First-principles data

Crystal; Space group; Method; Remark; Top optical phonon [cm⁻¹]; experimental value
Ba3(BO3)(PO4); P63mc; DFT-r2SCAN; without LO-TO splitting; 1196; -
monoclinic germanium arsenide; No. 12; r2SCAN+rVV10; without LO-TO splitting; 310; highest zone-centre phonon = 308 cm⁻¹ (single crystal, polarized Raman)